DFT-HSE06 gives a neutral antimony antisite on the selenium site (next to 3 Sb) in a sheet of BiSbSe3 (under +1.5% of biaxial strain in its plane, 35-atom cell) (remark: doubtful) an EA of 5.81 eV.
DFT-r2SCAN predicts that a 2D form of WMoO6 (#31) (2 layers) has a directional harmonic mean hole mass ⟨1/m_h*⟩⁻¹ of 1.166 m_e.
DFT-r2SCAN predicts that Li4V2MoWO8 (#2) has an electronic density of states near the Fermi level (within about 0.4 eV) of 0.375 states/eV per atom and an excess enthalpy over a mechanical mixture of C2/m Li2VMoO4 and C2/m Li2VWO4 of -2.217 meV atom⁻¹.
In experiments on NiSi (Pnma), the work function is 4.82 eV. DFT-PBEsol predicts that the (001) surface plane of B20 NiSi (#198) (6.7 Å film) has a work function of 4.69 eV.
DFT-r2SCAN gives the (110) surface plane of tetragonal SiS2 (#122) (11.7 Å film) an EA of 4.21 eV.
DFT-r2SCAN gives the neutral antimony vacancy in Al3AsSb2 (#44) (30-atom cell, from the pure elements) (remark: doubtful: it includes the strain energy of another functional's geometry) a formation energy of 3.70 eV.
DFT-PBEsol predicts that the (110) surface plane of NbP (#109) (5.9 Å film) has a work function of 3.87 eV.
rev-vdW-DF2 gives a 2D form of romarchite (SnO) (4 layers) a mean NN distance of 2.245 Å, a thickness between the outermost atoms of 16.99 Å and a mean interlayer distance of 4.880 Å.
DFT-PBEsol predicts that the neutral selenium vacancy in CsAuSe (#63) (24-atom cell) has a mean outward relaxation of the nearest neighbours around the defect of -0.276 Å and a displacement d_max of the most displaced host atom of 0.448 Å.
DFT-PBEsol predicts that the (10-10) surface plane of WZ AlAs (6.9 Å film) has a surface energy of 0.70 J m-2.
DFT-PBE gives GaAl3N4 (#8) a lattice constant a of 11.53 Å, a unit-cell edge length b of 3.150 Å and a cell parameter along the c axis of 10.91 Å.
Measurements on Cu2SnS3 (Cc) find an ionisation energy of 5.18 eV (powder, photoemission yield spectroscopy). DFT-PBEsol gives the (010) surface plane of mohite (Cu2SnS3) (17.1 Å film) a valence band maximum below the vacuum level of 4.93 eV.
HSE06@PBE gives the (100) surface plane of Zn3O2S (#44) (6.9 Å film) a calculated minimum direct band gap of 3.256 eV.
revPBE gives the (11-20) surface plane of GeSi3C3Sn (#156) (5.0 Å film) a work function of 4.36 eV.
vdW-DF-cx gives the neutral yttrium vacancy (site 1 of 3) in Y3GaAlN5 (#8) (30-atom cell, from the pure elements) (remark: doubtful: it includes the strain energy of another functional's geometry) a formation energy of 8.18 eV.
DFT-r2SCAN gives the (001) surface plane of TiAu4 (#87) (7.9 Å film) (remark: doubtful: it includes the strain energy of another functional's geometry) a surface energy of 1.50 J m-2.